Simulation summary

1. MoSn3S8 in R-3m: PET-MAD-S 1.6 (machine-learned potential) B_0 41 GPa
2. NaZnHBr2 in Pmmm: PBE m_e* 0.68 mₑ
3. Si4Ti3Zr in Pmmm, (010) in-plane biaxial strain of -0.8%: PET-OMat-S (machine-learned potential) cell volume per atom 15.5 Å^3/atom
4. Al2N3Sc in P3m1: AM05 hole effective mass (harmonic mean over directions) 1.887 mₑ
5. W2S3Se, sheet, +2% uniaxial strain along a shortest lattice vector: HSE06 calculated minimum direct energy gap 2.178 eV
6. Co in Fm-3m, no spin: PBE mean density of states in a window of roughly ±0.4 eV centred on E_F 2.297 states/eV per atom, Drude ħω_p (rms average over x, y and z) 7.903 eV, (ρλ)_avg over directions 2.795 10⁻¹⁶ Ω m², ΔE vs. the FM-initialized calculation 177.8 meV per Co atom; vs experiment: Co (P63/mmc): plasma energy 3.97 eV (Drude fit by eye to infrared optical constants), product of resistivity and mean free path 12.2 10⁻¹⁶ Ω m² (film, by Fuchs' model, Fuchs-Sondheimer fit of resistivity against thickness)
7. InN2Sc in P3m1: HSE06 calculated band gap 2.51 eV
8. FeCo2Pd in P4mm, +3.6% biaxial strain in the (110) plane, other dimensions held: PBE avg. NN distance r_NN 2.539 angstrom, smallest first-neighbour distance of iron 2.572 angstrom, longest center-to-vertex distance in the Fe coordination polyhedron 2.787 angstrom
9. FeO8Sb2Sr2 in C2/m: PBE+U calculated E_g sampled on the k-grid (possibly larger than the full-zone gap, set to 0 when less than 0.1 eV) 1.79 eV
10. S6TeW in P4/mmm: PET-MAD-S 1.6 (machine-learned potential) elastic tensor component C44 3.48 GPa
11. BiO3Ru in R3c, uniaxial [0001] strain of -1.5%: PBEsol mean strain normal to the load axis 0.364 %
12. O3SrTi in P4mm: mBJ calculated minimum direct energy gap 3.393 eV; vs experiment: O3SrTi (perovskite, Pm-3m): smallest direct gap 3.75 eV (ellipsometry)
13. graphane (CH) in P-3m1, [11-20], [1-100] shear strain component = +4.5%: HSE06@PBE (remark: doubtful: differences from other cells or methods may come from unequal k-meshes, smearings or other settings) calculated band gap 4.60 eV
14. Hf3TiAl2C2 in P3m1, -0.75% biaxial strain in the (10-10) plane: r2SCAN c-axis lattice parameter 14.06 angstrom, ρ 8.754 g/cm³, avg. NN distance r_NN 2.386 angstrom, smallest first-neighbour distance of hafnium 2.233 angstrom, longest center-to-vertex distance in the Hf coordination polyhedron 2.251 angstrom, perpendicular strain ε_⊥ along the (10-10) normal 0.323 %
15. TiC in P63/mmc: PBEsol Fermi-level density of states 0.259 states/eV per atom
16. MnS3Y in P63/mmc: PBEsol calculated band gap 0.00 eV
17. Ge5Si2C in P3m1, -0.5% biaxial strain in the (0001) plane: LDA mean density of states in a window of roughly ±0.2 eV centred on E_F 0.087 states/eV per atom, strain energy E_s 0.688 meV per atom, mean biaxial stress (tension positive) -1.029 GPa
18. SbSc5Se9, isolated sheet: PBEsol calculated band gap 1.14 eV
19. GaAlN2 in P3m1: r2SCAN m_e* 0.25 mₑ
20. NbMoS4 in Cm, on the lattice of NbMoSe4: rVV10 mean density of states in a window of roughly ±0.2 eV centred on E_F 0.465 states/eV per atom
21. GeO4Si in P1, C2 site ordering, fraction of unlike pairs = 25%: SCAN (remark: doubtful: it includes the strain energy of another functional's geometry) relative energy vs. P21 ordering -20.56 meV per atom
22. C2CrTa in R-3m: LDA ρ 11.31 g/cm³, avg. NN distance r_NN 2.090 angstrom, unit cell dimension a 3.032 angstrom, c-axis lattice parameter 14.22 angstrom, average Cr-site bond length (6 nearest neighbors) 2.065 angstrom
23. Al3Ga3In2N8 in Pm: PBE calculated minimum direct energy gap 1.151 eV
24. NbP in I41md, -3% biaxial strain in the (110) plane: SevenNet-0 (machine-learned potential) lowest optical phonon frequency at Γ (imaginary shown as negative) 134.2 1/cm
25. NbRb3Te4 in I-42m: HSE06@PBE calculated minimum direct energy gap 2.448 eV
26. NbO6Sr2Ti in P4/mmm, (001) in-plane biaxial strain of -3%: vdW-DF-cx calculated band gap 0.00 eV
27. CdMgS2 in P3m1: PBE Voigt–Reuss–Hill shear modulus 18.20 GPa, isotropic Young's modulus in the Voigt–Reuss–Hill (VRH) scheme 49.08 GPa, elastic tensor component C11 80.07 GPa, elastic tensor component C12 44.75 GPa, elastic tensor component C13 37.73 GPa
28. Ge2PdSrZn in I-4m2, uniaxial [100] strain of -1.5%: PET-OMat-S (machine-learned potential) cell volume per atom 20.2 Å^3/atom
29. Hf3NbC4 in Pm-3m: MACE-MPA-0 (machine-learned potential) Voigt–Reuss–Hill shear modulus 204.0 GPa, isotropic Young's modulus in the Voigt–Reuss–Hill (VRH) scheme 497.4 GPa, elastic tensor component C11 603.2 GPa, elastic tensor component C12 141.7 GPa, elastic tensor component C44 187.8 GPa, ν_VRH 0.220
30. Al3Ga4InSb8 in R3m: PET-MAD-S 1.6 (machine-learned potential) Voigt–Reuss–Hill shear modulus 26.06 GPa, isotropic Young's modulus in the Voigt–Reuss–Hill (VRH) scheme 66.23 GPa, elastic tensor component C11 87.88 GPa, elastic tensor component C12 30.66 GPa, elastic tensor component C13 25.13 GPa, elastic tensor component C33 95.59 GPa
31. AuZr2 in I4/mmm: r2SCAN (remark: doubtful) mean density of states in a window of roughly ±0.2 eV centred on E_F 0.451 states/eV per atom
32. Pt4GeSi in P-6m2: RPBE (remark: doubtful: it includes the strain energy of another functional's geometry) E_f -0.31 eV atom⁻¹